[PBEsol+DMFT] Hf2PdAl3 (R-3m): calculated band gap E_g = 0.0 eV
[DFT-HSE06] Ti₃GaC₂ MAX phase: calculated band gap E_g = 0.0 eV
[DFT-HSE06] rhombohedral In₂Au₃Sb₅ (R3m, #160), on the lattice of In2Ga3Sb5: calculated band gap E_g = 0.0 eV
[DFT-HSE06] cubic Ag₃SeO₄F (P-43m, #215): calculated band gap E_g = 2.1 eV
[r²SCAN+SOC] CaRhZn2 (R3m), on the lattice of CaAgZn2: calculated band gap E_g = 0.0 eV
[MS2] tetragonal LiBaTlSb₂ (I-4m2, #119): calculated band gap E_g = 0.0 eV
[DFT-r2SCAN] rhombohedral BaPdAgCd (R3m, #160): calculated band gap E_g = 0.0 eV
[DFT-HSE06] monoclinic Ag₃NbS₂Te₂ (C2, #5): calculated band gap E_g = 1.0 eV
[GW (G0W0 from r²SCAN)] monoclinic HfO2 (P21/c), +2.25% shear strain between [001] and [010]: calculated band gap E_g = 5.8 eV [experimental value: unstrained HfO2 (monoclinic, P21/c): band gap = 5.7 eV]
[HSE06+D3(BJ)] Bi2Se2Te (Cm): calculated band gap E_g = 0.5 eV [experimental value: Bi2Se2Te (alloy, R-3m): band gap = 0.25 eV (ARPES at 10-80 K)]
[TASK] In2SnSe4 (C2/m): calculated band gap E_g = 0.4 eV
[DFT-r2SCAN] cubic HfZr₃P₄ (Pm-3m, #221): calculated band gap E_g = 0.0 eV